First-principles data

Compound	Space group	Theory	Cell volume per atom [Å³ per atom]	lab value
trigonal Au5Ag6Pt19B4	P31m, no. 157	DFT-r2SCAN	15.1	-
orthorhombic MgSi2O5	Pbcn, no. 60	PBE0	11.1	-
tetragonal Al2ReW8Si6	I4mm, no. 107	DFT-r2SCAN	14.3	-
monoclinic TaCu7LaBa16Te7O48	P2/m, no. 10	r2SCAN+U	14.0	-
trigonal Nb2CSe2	P-3c1, no. 165	r2SCAN+rVV10	17.9	-
trigonal TiPbI6	P-3m1, no. 164	DFT-r2SCAN	49.4	-
orthorhombic LaOSe	Cmce, no. 64	DFT-HSE06	20.8	-
orthorhombic LiSb3O8	Immm, no. 71	DFT-HSE06	11.1	LiSb3O8 (P21/c): volume 11.20 Å³/atom (diffraction)
monoclinic Mg3SeS2	Cc, no. 9	r2SCANh	23.7	-
rhombohedral In6Cu7LaO14	R-3, no. 148	DFT-HSE06	14.3	-
triclinic Mn7CdY8O24	P-1, no. 2	r2SCAN+U	11.5	-
rhombohedral Mo2HgTe4	R-3m, no. 166	r2SCAN+rVV10	26.4	-